Pd5SnSe (P4/mmm) | r2SCAN | lattice constant a 4.104 Å | lattice constant c 6.935 Å
Ru5Rh (P-6m2) | r2SCAN | lattice constant a 2.703 Å | lattice constant c 12.83 Å | density 12.45 g/cm³ | mean distance to the nearest neighbour 2.630 Å | shortest distance between two atoms 2.614 Å
ZnMoO4 (P2/c), V substituting for Zn, 1 in 4 | r2SCAN | lattice constant a 4.655 Å | lattice constant b 5.706 Å | lattice constant c 4.895 Å | mean distance from the doped site to its 6 nearest neighbours 2.032 Å | change in volume per atom -0.557 %
ordered W0.5Mo0.5Se0.5Te1.5 (Pmn21) | r2SCAN+rVV10 | lattice constant a 3.477 Å | lattice constant b 6.026 Å | lattice constant c 14.02 Å | density 8.387 g/cm³ | mean distance to the nearest neighbour 2.629 Å | mean spacing of the layers 7.008 Å
Nb6Mo5Ge (C2/m) | r2SCAN | lattice constant a 7.897 Å | lattice constant b 13.64 Å | lattice constant c 4.540 Å
Mn2AlSi (P4/mmm) | r2SCAN | lattice constant a 2.919 Å | lattice constant c 5.467 Å
K2Te3 (dipotassium tritelluride) (Pnma), Bi at the Te position (6-fold site), 1 in 24 | r2SCAN | lattice constant a 16.38 Å | lattice constant b 10.15 Å | lattice constant c 4.691 Å | mean distance from the doped site to its 2 nearest neighbours 2.921 Å | change in volume per atom 0.394 %
Pt5AgZn6 (Cmmm) | r2SCAN | lattice constant a 4.030 Å | lattice constant b 12.09 Å | lattice constant c 7.065 Å | density 14.24 g/cm³ | mean distance to the nearest neighbour 2.654 Å | shortest distance between two atoms 2.641 Å
Ta5VMo4 (P4/mmm) | r2SCAN | lattice constant a 3.209 Å | lattice constant c 15.98 Å | density 13.51 g/cm³ | mean distance to the nearest neighbour 2.770 Å | shortest distance between two atoms 2.761 Å
PtPd8As2 (P-1) | r2SCAN | lattice constant a 4.064 Å | lattice constant b 6.417 Å | lattice constant c 7.357 Å
CsVCl6 (F-43m), Mo at the vanadium position, 1 in 4 | r2SCAN | lattice constant a 10.19 Å | mean distance from the doped site to its 6 nearest neighbours 2.330 Å | change in volume per atom 0.088 %
Sb2AsS2 (C2/m), Ta at the Sb position (5-fold site), 1 in 12 | r2SCAN+D3(BJ) | lattice constant a 11.22 Å | lattice constant b 3.875 Å | lattice constant c 12.37 Å | mean distance from the doped site to its 5 nearest neighbours 2.402 Å | change in volume per atom 0.412 %
SrPSe3 (P21/c), Bi at the Se position (site 2 of 3), 1 in 24 | HSE06 | lattice constant a 7.172 Å | lattice constant b 7.911 Å | lattice constant c 11.97 Å | mean distance from the doped site to its nearest neighbour 2.661 Å | change in volume per atom 1.293 %
Pd5Zn2Si (Pbam), Cu at the Zn position, 1 in 8 | r2SCAN | lattice constant a 5.385 Å | lattice constant b 10.29 Å | lattice constant c 4.049 Å | mean distance from the doped site to its 10 nearest neighbours 2.678 Å | change in volume per atom -0.400 %
Ti3B4 (Immm) | r2SCAN | lattice constant a 3.032 Å | lattice constant b 3.257 Å | lattice constant c 13.72 Å [expt.: a = 3.259, b = 13.73, c = 3.032 Å (powder X-ray diffraction, on the paper's own axes)]
LaCu3S3 (R-3), Ti at the La position, 1 in 4 | HSE06 | lattice constant a 6.782 Å | lattice constant c 19.45 Å | mean distance from the doped site to its 6 nearest neighbours 2.634 Å | change in volume per atom -3.861 %